Simulation summary

r2SCAN meta-GGA predicts that Li₂CdSiO₄ (Pmn2₁) has a volume of 10.9 A^3/atom. Measurements on Li2CdSiO4 (Pnma) find a volume of 11.11 Å³/atom (diffraction). r2SCAN+rVV10 predicts that LiCrCl3 (Cc) has a volume of 19.7 A^3/atom. r2SCAN meta-GGA gives NaCaSb (P6̄2m) a volume of 28.9 A^3/atom. DFT (PBE) predicts that TiTaNb₂ (Fm3̄m) has a volume of 17.9 A^3/atom. r2SCAN meta-GGA predicts that BaSrPb (F-43m) has a volume of 47.5 A^3/atom. HSE06 hybrid DFT gives PbHfO₃ (Imma) a volume of 13.9 A^3/atom. In the lab, PbHfO3 (Pbam) shows a volume of 14.10 Å³/atom (100 K, diffraction). r2SCAN+rVV10 predicts that TlVMo₃S₈ (R3̄m) has a volume of 21.9 A^3/atom. r2SCAN meta-GGA gives YbUTa3Ge4 (P21) (no spin) a volume of 18.4 A^3/atom. r2SCAN meta-GGA predicts that Ca₂EuB₆ (P6/mmm) has a volume of 12.4 A^3/atom. r2SCAN meta-GGA predicts that Ti₃Rh₃Ga₂Si (P6̄2m) has a volume of 14.7 A^3/atom. r2SCAN meta-GGA gives LiRhSi₂O₆ (C2/c) a volume of 10.4 A^3/atom. r2SCAN meta-GGA predicts that Cs₂MnSnCl₆ (Fm3̄m) has a volume of 30.3 A^3/atom. r2SCAN+rVV10 predicts that Cs₂CaYbCl₆ (Fm3̄m) has a volume of 30.9 A^3/atom. r2SCAN meta-GGA predicts that PdTl₄Pb₃ (I4/m) has a volume of 28.7 A^3/atom. r2SCAN meta-GGA gives NaW2O6 (P4/mmm) a volume of 12.5 A^3/atom. DFT-LDA gives CdCrO3(SO4) (P21) a volume of 15.4 A^3/atom. DFT (PBE) gives BiGaTeO₆ (P3̄1c) a volume of 13.3 A^3/atom. DFT (PBE) gives Ti₂Si (I4/mcm) a volume of 15.6 A^3/atom. DFT (PBE) gives Fe3C-type Pd₃Si a volume of 14.9 A^3/atom. rev-vdW-DF2 predicts that Ti₂CuH₂ (I4/mmm) has a volume of 10.0 A^3/atom. DFT (PBE) gives PdCl2 (P21/c) a volume of 28.5 A^3/atom. In experiments on PdCl2 (Pnnm), the volume is 23.33 Å³/atom (diffraction). r2SCAN meta-GGA predicts that VMn₂Sb₃ (P6₃/mmc) has a volume of 21.4 A^3/atom. r2SCAN meta-GGA predicts that VCoGe (Pnma) (without spin polarization) has a volume of 12.6 A^3/atom. PBE+D3 predicts that AgSe₂O₅ (C2/c) has a volume of 17.4 A^3/atom.